Calculated properties

DFT-PBEsol run on WVO4 (Cmmm) finished: cell volume per atom = 10 A^3/atom
SevenNet-l3i5 (machine-learned potential) run on La2TiFeO6 (R-3), +2% biaxial strain in the (0001) plane, other dimensions held finished: E_strained − E_unstrained = 10.11 meV per atom, ⟨σ∥⟩ (tension positive) = 6.099 GPa
PBE0@PBE run on wurtzite gallium phosphide (P63mc), under uniaxial strain of +2.4% in the [11-20] direction finished: computed electronic band gap = 2.5 eV [lab value: GaP (P63mc): band gap = 2.19 eV (nanostructure, film, 10 K, photoluminescence excitation)]
DFT-PBEsol run on CaCu5-type LaNi5 (P6/mmm), +3% biaxial strain in the (11-20) plane, other dimensions held finished: magnetization M = 0.2 μ_B/atom